DFT results

compound; space group; system; functional; remark; computed band gap [eV]; observed
orthorhombic SnCu2Tl2S4; Ibam, #72; -; HSE06+D3; -; 1.1; band gap 1.4 eV (powder)
cubic double perovskite barium magnesium tungstate; -; r2SCAN-optimized structure; QSGW with the vertex; -; 5.4; -
cubic antimony trioxide; -; -; vdW-DF2; -; 3.2; optical gap 4.0 eV (roughly, for indirect transitions, at an unstated temperature, by optical measurements)
rock-salt manganese(II) oxide; Fm-3m, #225; -; HSEsol; -; 3.0; band gap 3.6 eV (manganosite)
orthorhombic thallium lead iodide; Cmcm, #63; -; r2SCANh; -; 3.0; band gap 2.25 eV (single crystal)
chalcopyrite zinc silicon phosphide; I-42d, #122; -; GGA-PBEsol; -; 1.2; band gap 2.1 eV (chalcopyrite)
skutterudite iridium triarsenide; -; -; r2SCAN, corrected for spin-orbit coupling; -; 0.4; -
gahnite (zinc aluminate); -; -; rev-vdW-DF2; -; 4.0; -
hexagonal barium hexaferrite; P6_3/mmc, #194; DFT+U geometry obtained with the r2SCAN functional; r2SCANh; -; 2.2; -
Ca2Fe2O5; Pnma; -; HSEsol; -; 3.2; -
Eu2ZnGe2OS6; P-421m; on the r2SCAN structure; HISS; -; 2.6; band gap 2.35 eV (powder, diffuse reflectance)
orthorhombic LaFeO3; Pnma; on the r2SCAN+U structure; r2SCANh; -; 3.1; -
Y-124 (Y-124); -; -; revPBE+D3; -; 0.0; -
orthorhombic CdTmCsTe3; Cmcm, #63; -; HSEsol; 4f levels left out; 2.1; band gap 2.01 eV (orthorhombic)
Pb3BiV3O12; Cc; on the r2SCAN structure; HLE17; -; 2.6; -
orthorhombic GaYBa2Te5; Cmc2_1, #36; -; optB86b-vdW; -; 0.3; band gap 1.08 eV (powder, diffuse reflectance)
Pb2NbO2(SeO3)2Cl; P21; -; revPBE+D3; D3 may have made this false; 2.5; Pb2NbO2(SeO3)2Cl (monoclinic): band gap 3.67 eV
monoclinic tantalum trichloride; C2/m, #12; -; LAK; -; 0.7; -
α-calcium silicon nitride; -; r2SCAN-optimized structure; LC-ωPBE; -; 10.1; optical gap 4.16 eV (orthorhombic, approximate value, diffuse reflection spectrum)
Na2CdSnS4; C2; -; vdW-DF3-opt2; -; 1.8; -
monoclinic Cu4KAsS4; P2_1, #4; -; HSEsol; -; 2.3; -
NaCl-type cesium fluoride; -; r2SCAN-optimized structure; evGW0; -; 9.6; band gap 9.9 eV (rocksalt)
Na2ZnGe2Se6; I4/mcm; on the r2SCAN+rVV10 structure; HSE06 hybrid DFT; -; 2.2; Na2ZnGe2Se6 (tetragonal): band gap 2.36 eV
Ni3TeO6; R3; -; PBE0; -; 4.3; band gap 2.6 eV (single crystal, optical transmittance)